HfV$_3$Mg$_2$C$_2$ in P3m1, trigonal / PBEsol+DMFT / computed electronic band gap 0.00 eV
AgLi$_2$IrH$_6$ in P$\bar{3}$m1, trigonal, biaxial ε$_∥$ = -1%, (0001) plane / r²SCAN / computed smallest direct gap 2.851 eV
Pb4CdS3Se2 in R3m, +0.75% biaxial strain in the (11-20) plane / GGA-PBEsol / volume per atom 25.6 A^3/atom
Ti$_4$Pt$_5$Pd in P4/mmm, tetragonal / GGA-PBEsol / formation energy per atom -0.80 eV atom⁻¹
AlBrI$_2$ in P$\bar{1}$, triclinic, under 8 GPa pressure / HSE06+D3 / volume per atom 27.0 A^3/atom
Mo$_2$Al$_3$ in I4/mmm, tetragonal, biaxial ε$_∥$ = +1.2%, (001) plane / LDA / computed electronic band gap 0.00 eV
ZrVPt2Se8 in P2/m / rVV10 / electronic DOS in a window of about ±0.4 eV centered on the Fermi energy 0.436 states/eV per atom / spin polarisation near the Fermi level 40.31 % / maximum spin magnetic moment on a single atom 1.342 μB
C$_4$H$_5$NO$_3$ in P2$_1$2$_1$2$_1$, orthorhombic, under 3 GPa pressure / r2SCAN+rVV10 / volume per atom 7.8 A^3/atom [experimental value: C4H5NO3 (P212121) at ambient pressure: volume = 9.60 Å³/atom (295 K, diffraction)]